Calculations on Cu2In2TeS3 (C2) with r2SCAN (remark: without LO-TO splitting) yield a maximum zone-center phonon frequency (no LO-TO splitting) of 302 cm⁻¹.

Calculations on L12 LaSn3 with r2SCAN (remark: without LO-TO splitting) yield a maximum zone-center phonon frequency (no LO-TO splitting) of 141 cm⁻¹.

Calculations on 2H-LiNbS2 with r2SCAN (remark: without LO-TO splitting) yield a maximum zone-center phonon frequency (no LO-TO splitting) of 460 cm⁻¹.

With r2SCAN, we obtain for La2O(CN2)2 (C2/c) (remark: without LO-TO splitting) a maximum zone-center phonon frequency (no LO-TO splitting) of 2047 cm⁻¹.

Calculations on TiSn6F16 (C2/c) with r2SCAN+rVV10 (remark: without LO-TO splitting) yield a maximum zone-center phonon frequency (no LO-TO splitting) of 604 cm⁻¹.

Calculations on MgVF4 (Cmmm) with r2SCAN+U (remark: without LO-TO splitting) yield a maximum zone-center phonon frequency (no LO-TO splitting) of 515 cm⁻¹.

Calculations on Pr2BC (C2/m) with r2SCAN+rVV10 (remark: without LO-TO splitting) yield a maximum zone-center phonon frequency (no LO-TO splitting) of 1161 cm⁻¹.

Calculations on MgMn5Se6 (C2/m) with r2SCAN (remark: without LO-TO splitting) yield a maximum zone-center phonon frequency (no LO-TO splitting) of 239 cm⁻¹.

Calculations on ordered Hg0.75Cd0.25Se (Pmn2_1) with r2SCAN+rVV10 (remark: without LO-TO splitting) yield a maximum zone-center phonon frequency (no LO-TO splitting) of 190 cm⁻¹.

Calculations on C14H10HgN6S2 (C2/c) with r2SCAN+rVV10 (remark: without LO-TO splitting) yield a maximum zone-center phonon frequency (no LO-TO splitting) of 3221 cm⁻¹.

With r2SCAN, we obtain for D019 Ni3Sn (remark: without LO-TO splitting) a maximum zone-center phonon frequency (no LO-TO splitting) of 270 cm⁻¹.

Calculations on double perovskite Sr2NiTeO6 (C2/m) with r2SCAN+U (remark: without LO-TO splitting) yield a maximum zone-center phonon frequency (no LO-TO splitting) of 744 cm⁻¹. Measurements on it find a highest zone-centre phonon of 762 cm⁻¹ (powder, Raman).

With r2SCAN, we obtain for Sn4(C2O4)(PO4)2 (P2_1/c) (remark: without LO-TO splitting) a maximum zone-center phonon frequency (no LO-TO splitting) of 1635 cm⁻¹.

With r2SCAN+U, we obtain for SrV(PO4)2 (C2/m) (remark: without LO-TO splitting) a maximum zone-center phonon frequency (no LO-TO splitting) of 1184 cm⁻¹.

With r2SCAN, we obtain for SrCaGeS4 (P2_1/m) (remark: has imaginary modes; without LO-TO splitting) a maximum zone-center phonon frequency (no LO-TO splitting) of 428 cm⁻¹.

With r2SCAN, we obtain for Ag6Mo2O7ClF3 (P3m1) (remark: without LO-TO splitting) a maximum zone-center phonon frequency (no LO-TO splitting) of 854 cm⁻¹.